First-principles data

KNO3 (space group R3m), (11-20) surface, 5.5 Å film / DFT-r2SCAN / electron affinity 2.5 eV
AgCu (space group P4/nmm), (001) surface, 21.5 Å film / DFT-r2SCAN / mean distance to the nearest neighbour 2.592 Å / distance between the film's outermost nuclei 19.73 Å / shortest distance between two atoms 2.482 Å
ordered CdTe0.75Se0.25 (space group P-43m) / Stillinger-Weber (force field) / volume 32 Å³ per atom
(100)-oriented TaW2Mo2 surface (space group C2/m), 12.9 Å thick / DFT-r2SCAN / work function 4.3 eV
Cd2Zn3S4Se (space group R3m) / DFT-PBE / volume 23 Å³ per atom
GaSe, neutral Ga vacancy in a sheet, under +2% of biaxial strain in its plane, 36-atom cell / PW91 (remark: doubtful) / net spin moment of the cell 0.329 μB / largest spin moment on one atom 0.009 μB
FeNi2 (space group I4/mmm), (110) surface, 8.9 Å film / DFT-PBE (remark: doubtful) / spin polarisation near the Fermi level -69.82 %
(11-20)-oriented ordered Ga0.5Al0.5N surface (space group P3m1), 6.3 Å thick / DFT-PBE / electron affinity 3.5 eV
alpha-PbO2-type germanium dioxide / DFT-PBEsol / volume 9 Å³ per atom; vs measured: GeO2 (P42/mnm): volume = 9.20 Å³/atom (diffraction)
(010)-oriented ordered Ge0.5Sn0.5O2 surface (space group Cmmm), 6.6 Å thick / TPSS / ionization energy 7.7 eV
ordered Mg0.25Zn0.75O (space group Pm-3m) / DFT-PBE / theoretical band gap 1.2 eV; vs measured: Mg0.25Zn0.75O (alloy, P63mc): band gap = 3.83 eV (film, optical absorption)
ordered Zr0.5Ti0.5C (space group R-3m) / DFT-PBEsol / theoretical band gap 0.0 eV
cubic niobium-tin / DFT (LDA) / density of states within about 0.4 eV of the Fermi level 1.218 states/eV per atom
NbTiO4 (space group I-4m2) / DFT-PBEsol / volume 12 Å³ per atom
ordered GeS0.5Se1.5, v_Se⁰ center (site 1 of 3) in a sheet, 36-atom simulation cell, with respect to the elemental phases / DFT-PBEsol / formation energy 0.2 eV
Al4As2PSb (space group Pm) / SCAN / volume 24 Å³ per atom
β-Sn3N4 (space group P63/m) / HSE06@PBE / theoretical smallest direct gap 1.360 eV; vs measured: Sn3N4 (Fd-3m): band gap = 1.6 eV (powder, soft X-ray absorption and emission spectroscopy)
(11-20)-oriented ordered W0.5Mo0.5N surface (space group P63/mmc), 7.0 Å thick / PET-OMat-S (machine-learned potential) / surface energy 2.0 J/m²
Ga2AlN3 (space group Immm) / DFT-PBE / theoretical widest gap near the Fermi level 1.396 eV / theoretical gap between filled and empty levels 1.396 eV; vs measured: Ga2AlN3 (alloy, P63mc): band gap = 4.09 eV (film, photoluminescence peak)
ordered Zr0.5Ti0.5N (space group R-3m), O_i⁰ center, 28-site supercell / DFT-PBE / largest shift of a host atom 0.298 Å
(100)-oriented Cu2Sb-type manganese aluminum germanide surface, 9.6 Å thick / SevenNet-0 (machine-learned potential) / surface energy 1.0 J/m²
trimanganese silicide (space group Fm-3m) / DFT-PBE (remark: doubtful) / lattice constant a 5.642 Å / density 7.133 g/cm³ / mean distance to the nearest neighbour 2.443 Å / shortest distance between two atoms 2.443 Å; vs measured: a = 5.722 Å (diffraction), density = 6.6 g/cm³ (cubic, theoretical density)
TiSiO4 (space group Pmn21) / MACE-MPA-0 (machine-learned potential) / volume 9 Å³ per atom
VSnO4 (space group Cmmm), Va_V⁰ center, 24-atom simulation cell, with respect to the elemental phases / LAK (remark: doubtful: it includes the strain energy of another functional's geometry) / formation energy 9.5 eV
InBiGaAlSb4 (space group I-4), (100) surface, 15.9 Å film / DFT-PBEsol (remark: doubtful: the cell's symmetry or starting geometry may have kept it from a lower structure) / ionization energy 4.5 eV
Ag2In3 (space group P-3m1) / DFT-PBEsol / formation energy 0.0 eV per atom
WC-type NbN (space group P-6m2), (11-20) surface, 8.8 Å film / WC / density of states within about 0.2 eV of the Fermi level 0.547 states/eV per atom
GeSb2SeTe3 (space group R3m), freestanding sheet, 1 monolayer / rev-vdW-DF2 (remark: doubtful) / electron affinity 5.0 eV
MoTiC2 (space group P-6m2), (11-20) surface, 3.6 Å film / DFT-PBE / density of states within about 0.2 eV of the Fermi level 0.651 states/eV per atom
Mg2CdZnO4 (space group P3m1), v_Zn⁰ center, 32-atom simulation cell, with respect to the elemental phases / SevenNet-l3i5 (machine-learned potential) / formation energy 5.4 eV
ordered Mg0.75Zn0.25O (space group Cmmm), v_Mg⁰ center (site 1 of 2), 32-site supercell / DFT-r2SCAN / mean outward shift of the defect site's first shell of neighbours 0.146 Å / largest shift of a host atom 0.148 Å
(11-20)-oriented ordered LiCl0.5Br0.5 surface (space group P3m1), 4.0 Å thick / DFT-HSE06 / ionization energy 8.4 eV